At the r²SCAN level, ScGeSe₃ (Cmc2₁, #36) shows an average volume per atom of 24.9 Å³/atom.
According to r²SCAN, BaAl₄O₇ (C2/c, #15) has an average volume per atom of 13.8 Å³/atom.
At the r²SCAN level, Mn3Co4Al (Im-3m) shows an average volume per atom of 11.4 Å³/atom.
At the r²SCAN level, cubic strontium cobaltite shows an average volume per atom of 11.0 Å³/atom. As measured, SrCoO3 (Pm-3m) has a volume of 11.23 Å³/atom (diffraction).
At the r2SCAN+rVV10 level, K4BaSb2 (R-3m) shows an average volume per atom of 40.1 Å³/atom.
According to r²SCAN, SrSi7P10 (P1) has an average volume per atom of 20.4 Å³/atom.
According to r²SCAN, K2GeSe3 (P-1) has an average volume per atom of 31.9 Å³/atom.
At the r²SCAN level, Hf₂CoAs (P2₁/m, #11) shows an average volume per atom of 17.1 Å³/atom.
According to r²SCAN, Ga₂Se₅ (C2, #5) has an average volume per atom of 26.9 Å³/atom.
At the r²SCAN level, WMo3 (Fm-3m) shows an average volume per atom of 15.7 Å³/atom.
At the r2SCAN+U level, Ni2V4O9 (Cc) shows an average volume per atom of 9.9 Å³/atom.
At the r2SCAN+rVV10 level, Zn₂HfO₄ (C2/m, #12) shows an average volume per atom of 12.4 Å³/atom.
At the optB86b-vdW level, SnSe₃ (P2₁/m, #11) shows an average volume per atom of 27.5 Å³/atom.
At the r²SCAN level, lutetium monogermanide (Cmcm, #63) shows an average volume per atom of 21.1 Å³/atom.
At the r²SCAN level, Rb₂LiAsO₄ (Cmc2₁, #36) shows an average volume per atom of 16.7 Å³/atom. When it is measured, the volume is 16.88 Å³/atom (diffraction).
At the r²SCAN level, Rb₃Au₂Br (P4/mmm, #123) shows an average volume per atom of 34.8 Å³/atom.
According to r²SCAN, D03 FeCo₃ has an average volume per atom of 11.2 Å³/atom.
At the r²SCAN level, TiNiPt₆ (P4/mmm, #123) shows an average volume per atom of 14.7 Å³/atom.
According to r²SCAN, Y₂CoC (Cmcm, #63) has an average volume per atom of 18.9 Å³/atom.
At the r2SCAN+rVV10 level, Ag₄Hg₃Sn₂Se₉ (P1, #1) shows an average volume per atom of 26.9 Å³/atom.
At the r²SCAN level, Dy2AlS (Cmcm) shows an average volume per atom of 22.8 Å³/atom.
According to HSE, La₄Si₂O₇Se₃ (I4₁/amd, #141) has an average volume per atom of 17.4 Å³/atom.
At the r²SCAN level, LaCoSi3 (I4mm) shows an average volume per atom of 16.7 Å³/atom.
At the r²SCAN level, Ba2Nb2O7 (Cmcm) shows an average volume per atom of 14.7 Å³/atom.
At the r2SCAN+U+rVV10 level, CoC₄H₂O₄·3H₂O (P1̄, #2) shows an average volume per atom of 9.1 Å³/atom. When it is measured, the volume is 9.49 Å³/atom (167 K, diffraction).
At the r²SCAN level, Hf3Ge2 (P4/mbm) shows an average volume per atom of 18.8 Å³/atom.
According to r²SCAN, potassium hexahydridoaluminate (P2₁/c, #14) has an average volume per atom of 15.2 Å³/atom.
According to r2SCAN+U, CaCrF₆ (R3̄, #148) has an average volume per atom of 14.3 Å³/atom. In experiments on CaCrF6 (R-3), the volume is 14.54 Å³/atom (diffraction).
According to r²SCAN, CaNi₂O₄ (Cmcm, #63) has an average volume per atom of 9.8 Å³/atom.
At the r2SCAN+U level, Ba₈Mn₈O₂₃ (Cm, #8) shows an average volume per atom of 13.6 Å³/atom.
According to r²SCAN, Mo₃B₂ (P4/mbm, #127) has an average volume per atom of 11.4 Å³/atom.
At the HSE level, Ti₃Sn₇O₂₀ (Cmmm, #65) shows an average volume per atom of 11.5 Å³/atom.